DFT results

1. NbMo2AlC2 [P63/mmc]: SevenNet-0 (machine-learned potential) C44 61.03 GPa, Voigt-Reuss-Hill Poisson ratio ν_VRH 0.354, polycrystalline longitudinal sound velocity 6.052 km s⁻¹, isotropic aggregate V_S 2.879 km s⁻¹, Debye temperature from elastic constants 413.5 K
2. CdInAsS [R3m]: DFT-PBEsol lowest Γ-point phonon frequency excluding acoustic modes (imaginary reported as negative) 41.01 cm^-1
3. distrontium stannate (Sr2SnO4) [Cmce, orthorhombic], at 10 GPa: MACE-MPA-0 (machine-learned potential) cell volume per atom 14.2 Å^3/atom
4. RhCuAl2 [P4/mmm, tetragonal]: hybrid DFT (HSE06) cell volume per atom 13.2 Å^3/atom
5. rhombohedral BiAlO3 [R3c]: DD-r2SCANH calculated E_g 4.59 eV
6. HgInSe [P-6m2, hexagonal]: PBE0-1/3 calculated minimum direct band gap 2.083 eV
7. Pb2C [I-4m2, tetragonal]: optB88-vdW E_f 1.07 eV per atom
8. WRu4Al3 [Pmmm, orthorhombic]: MS1 electronic density of states near the Fermi level (within about 0.2 eV) 0.400 states/eV per atom
9. Cs2Li2OIBr [I4mm, tetragonal]: DFT-PBEsol E_f -1.45 eV per atom
10. Ba2LaRuO6 [R-3]: PBEsol+SOC (remark: not the ground state) magnetic moment 0.30 μB per atom
11. In4PAsSb2 [Pmm2, orthorhombic], at 3 GPa: hybrid DFT (HSE06) cell volume per atom 29.3 Å^3/atom
12. NiO [P42/mmc]: HISS cell volume per atom 9.6 Å^3/atom [measured: NiO (Fm-3m): volume = 9.12 Å³/atom (diffraction)]
13. CaP2 [P21/m, monoclinic]: hybrid DFT (HSE06) (remark: doubtful: it relaxed to a cell whose proportions differ from the given one's by over 8%) E_f -0.78 eV per atom
14. Ga5AlP3As3 [P3m1, trigonal]: HISS calculated E_g 2.06 eV
15. La2PTe [P4/mmm, tetragonal], on the lattice of La2AsTe: DFT-PBEsol electronic density of states near the Fermi level (within about 0.2 eV) 0.408 states/eV per atom, average electron speed at the Fermi level 6.396 10⁵ m/s, ħω_p (directional average) 3.967 eV, in-plane Drude plasma frequency 4.003 eV, unscreened plasma frequency along c 3.894 eV, mean ρ_0 × λ over crystal directions 21.13 10⁻¹⁶ Ω m²
16. CaPtN [P4/mmm, tetragonal]: DFT-PBEsol cell volume per atom 16.2 Å^3/atom
17. Fr2Rb6TeSe3 [Fmm2]: DFT (r2SCAN) density ρ 3.798 g/cm^3, average nearest-neighbor distance ⟨d_NN⟩ 3.563 angstrom, unit-cell edge length a 11.78 angstrom, lattice constant b 11.80 angstrom, cell parameter along the c axis 16.65 angstrom, mean bond length at the Te site for 8-fold coordination 3.706 angstrom
18. SrI2 [R-3m]: rev-vdW-DF2 lowest Γ-point phonon frequency excluding acoustic modes (imaginary reported as negative) 70.09 cm^-1, average κ_L at room temperature 0.955 W/m·K, phonon thermal conductivity perpendicular to the c-axis at room temperature 1.194 W/m·K, phonon thermal conductivity along the c-axis at room temperature 0.477 W/m·K, directionally averaged lattice thermal conductivity at room temperature without isotope scattering 0.955 W/m·K
19. Zn8SeTe7 [P3m1, trigonal], -3% biaxial strain in the (10-10) plane: DFT-PBEsol (remark: without LO-TO splitting) maximum zone-center phonon frequency (no LO-TO splitting) 235 cm^-1
20. Zn4OTe3 [P-43m, cubic], +1.5% biaxial strain in the (001) plane: DFT-PBEsol cell volume per atom 23.2 Å^3/atom
21. Heusler MgNi2In [Fm-3m, cubic]: PBEsol+DMFT maximum long-time d-shell magnetic moment in the paramagnetic phase 0.082 Bohr magnetons, highest instantaneous on-site magnetic moment of the d electrons 0.911 Bohr magnetons, quasiparticle mass renormalization 1.326
22. HfTi2Ag3 [P4/mmm, tetragonal], on the lattice of HfTi2Zn3: N12-SX magnetic moment 0.37 μB per atom
23. B2NP [Pmn21]: DFT-PBEsol bulk modulus 228 GPa
24. YAu2Zn3 [P6/mmm, hexagonal], on the lattice of YNi2Zn3: DFT (r2SCAN) average nearest-neighbor distance ⟨d_NN⟩ 2.566 angstrom, mean distance between the gold site and the 6 closest atoms 2.492 angstrom
25. wurtzite CdO [P63mc]: hybrid DFT (HSE06) calculated E_g 1.12 eV [measured: CdO (Fm-3m): optical gap = 2.1 eV (mostly optical data, may exceed electronic gap)]
26. Sr2Cu [Pnnm, orthorhombic], on the lattice of Sr2Au: hybrid DFT (HSE06) (remark: without LO-TO splitting) maximum zone-center phonon frequency (no LO-TO splitting) 127 cm^-1
27. SrIr2As2 [I4/mmm]: PET-MAD-S 1.6 (machine-learned potential) VRH shear modulus G 31.72 GPa, E_VRH 85.02 GPa, C11 195.5 GPa, C12 69.69 GPa, C13 51.40 GPa, C33 105.9 GPa
28. YV2Al4 [I4/mmm]: hybrid DFT (HSE06) electronic density of states near the Fermi level (within about 0.2 eV) 0.392 states/eV per atom
29. Mg3CuAl3Si2 [P-62m, hexagonal]: DFT-PBEsol cell volume per atom 16.8 Å^3/atom
30. GaAlP2 [R3m], -0.75% biaxial strain in the (0001) plane: N12 cell volume per atom 19.6 Å^3/atom
31. Ga3BN2P2 [P-4m2, tetragonal]: MACE-MPA-0 (machine-learned potential) (remark: without LO-TO splitting) maximum zone-center phonon frequency (no LO-TO splitting) 464 cm^-1
32. ZrNb2AlC2 [P63/mmc, hexagonal]: DFT-PBEsol cell volume per atom 13.8 Å^3/atom